DFT-PBE gives In₂Ga₃As₅ (space group Imm2, no. 44) (-1.6% biaxial strain in the (001) plane) an atomic volume of 25.5 Å3/atom.
DFT-PBEsol gives Co₃Au₃Sn₂ (space group Amm2, no. 38) an atomic volume of 16.1 Å3/atom.
Experiment gives SrNbO3 (Pnma) a volume of 13.07 Å³/atom (diffraction). DFT-PBE gives cubic perovskite SrNbO3 (space group Pm-3m) an atomic volume of 13.4 Å3/atom.
r2SCAN+rVV10 gives SnGeSe₂ (space group Pmn2₁, no. 31) an atomic volume of 25.3 Å3/atom.
GFN1-xTB (tight binding) predicts that WMoSe₄ (space group P3̄m1, no. 164) (-0.5% uniaxial strain along [11-20]) has an atomic volume of 19.3 Å3/atom.
PBE+D3(BJ)+U predicts that Zn₄Se₃S (space group P4̄3m, no. 215) has an atomic volume of 21.4 Å3/atom.
PET-OMat-S (machine-learned potential) predicts that FeNiBP (space group Pm, no. 6) (at 6 GPa) has an atomic volume of 9.5 Å3/atom.
DFT-PBEsol gives AlGaP2 (space group Pmmn) an atomic volume of 16.3 Å3/atom.